Simulation summary

PBEsol+D3 predicts that Rb₄ClF₃ (space group Pm-3m) has a heat of formation of -2.67 eV per atom.

DFT-r2SCAN predicts that Ba₂NBr (space group R-3m) has a heat of formation of -1.52 eV per atom.

DFT-r2SCAN predicts that InW₃ (space group Fm-3m) has a heat of formation of 0.57 eV per atom.

DFT-PBEsol predicts that In2PSb (space group P-4m2) has a heat of formation of -0.09 eV per atom.

r²SCAN+D3(BJ) gives HfTiGe (space group R3m) a heat of formation of -0.20 eV per atom.

DFT-PBEsol predicts that B2 GaRu has a heat of formation of -0.31 eV per atom. In experiments on it, the formation enthalpy is -0.367 eV per atom (give or take 0.024, by direct synthesis calorimetry).

PBE+D3(BJ) gives rock salt LaSe (space group Fm-3m) a heat of formation of -2.03 eV per atom. Measurements on LaSe (Fm-3m) find a formation enthalpy of -405 kJ/mol (cubic, 298 K).

DFT (LDA) gives YGaN2 (space group I-42d) a heat of formation of -1.15 eV per atom.

DFT-r2SCAN predicts that VNbC (space group P3m1) has a heat of formation of -0.55 eV per atom.

DFT-PBEsol predicts that LiBGeO4 (space group I-4) has a heat of formation of -2.20 eV per atom.

WC predicts that ordered Zr₀.₅Ti₀.₅C (space group P4/mmm) (1/1 superlattice) has a heat of formation of -0.85 eV per atom.

DFT-PBE gives LaYO₃ (space group P3m1) a heat of formation of -3.43 eV per atom.

MACE-MPA-0 (machine-learned potential) predicts that ZrSiC₂ (space group P3m1) has a heat of formation of 0.04 eV per atom.

DFT-PBE predicts that AgAuSn (space group R3m) has a heat of formation of 0.01 eV per atom.

DFT-r2SCAN gives Pd₂In₃ (space group P-3m1) a heat of formation of -0.56 eV per atom. In experiments on it, the formation enthalpy is -276.1 kJ/mol (powder, 320 K, tin solution calorimetry).

DFT-PBEsol gives Hf₂ZrC₂N (space group P-3m1) a heat of formation of -1.37 eV per atom.